Computed values

α-elemental boron / OFR2 / average volume per atom 7.3 Å³ per atom [observed: volume = 7.32 Å³/atom (diffraction)]
NaAuHPS<sub>4</sub> [P1] / DFT-PBEsol / average volume per atom 22.7 Å³ per atom
SrZn<sub>3</sub>Ga [I4mm] / DFT-r2SCAN / average volume per atom 20.1 Å³ per atom
ordered Ge<sub>0.5</sub>Si<sub>2.5</sub>C [Pmm2] / DFT (LDA) / average volume per atom 14.6 Å³ per atom
iron monosulfide [P4/nmm], +1% uniaxial strain parallel to [100] / r²SCAN+D3(BJ) / average volume per atom 15.7 Å³ per atom [observed: unstrained FeS (P4/nmm): volume = 16.98 Å³/atom (diffraction)]
SrZrPd<sub>2</sub> [P4/mmm], biaxial ε<sub>∥</sub> = -1%, (001) plane / PET-OMAD-S (machine-learned potential) / average volume per atom 21.0 Å³ per atom
Ba<sub>4</sub>Pt [P2/m] / GAM / average volume per atom 56.6 Å³ per atom
SrAuPdSi2 [I-4m2] / r²SCAN+SOC / average volume per atom 19.0 Å³ per atom
AgLiCdO<sub>2</sub> [C2/m] / DFT-r2SCAN / average volume per atom 12.9 Å³ per atom
VFeRhPt [Pmmm], +0.5% uniaxial strain parallel to [001] / PET-OMat-S (machine-learned potential) / average volume per atom 13.6 Å³ per atom
Cd4SnSe5 [I4/mmm], -2% uniaxial strain along [110] / DFT-HSE06 / average volume per atom 23.6 Å³ per atom
KAgSe [P6<sub>3</sub>/mmc] / PET-MAD-S 1.6 (machine-learned potential) / average volume per atom 27.5 Å³ per atom [observed: KAgSe (P4/nmm): volume = 25.84 Å³/atom (diffraction)]
TaNb<sub>3</sub>As<sub>2</sub>P<sub>2</sub> [Cm] / DFT-r2SCAN / average volume per atom 16.7 Å³ per atom
Tl<sub>2</sub>PBi [I-42d] / DFT-r2SCAN / average volume per atom 33.8 Å³ per atom
BaCu<sub>2</sub>Al [R-3m] / DFT-HSE06 / average volume per atom 23.6 Å³ per atom
GaAlB2Sb4 [Pmm2], +2% biaxial strain in the (001) plane / DFT-r2SCAN / average volume per atom 24.0 Å³ per atom